{"compound": "LaNi12B6", "space_group": "Cmc21", "measured": "a = 9.598, b = 7.414, c = 11.075 Å (diffraction, on the paper's own axes)", "method": "vdW-DF-cx", "lattice parameter a [Å]": 9.538, "b lattice parameter [Å]": 7.350, "c [Å]": 10.995}
{"compound": "half-Heusler hafnium nickel tin", "method": "revPBE+D3", "elastic constant C33 [GPa]": 264, "elastic constant C44 [GPa]": 80.1, "elastic constant C66 [GPa]": 80.1}
{"compound": "bixbyite gadolinium oxide", "method": "HSE06+D3", "net magnetization [μ_B/atom]": 0.00}
{"compound": "A15 V3Ir", "measured": "a = 4.785 Å (Cr3Si type)", "method": "B3LYP", "lattice parameter a [Å]": 4.780}